First-principles data

* La3 Si2 [P4/mbm, no. 127]: RPBE mean atomic volume 28.7 Å^3/atom
* V [Im-3m]: MS2 mean atomic volume 13.2 Å^3/atom; vs lab value: volume 13.88 Å³/atom (diffraction)
* SrBi2Nb2O9 [Cmc21]: PBE mean atomic volume 14.4 Å^3/atom; vs lab value: volume 13.53 Å³/atom (diffraction)
* Rh3 Th7 [P63mc, no. 186]: PET-OMat (a learned potential that was trained on PBE), at its own relaxed structure and not DFT's mean atomic volume 27.4 Å^3/atom; vs lab value: volume 27.40 Å³/atom (diffraction)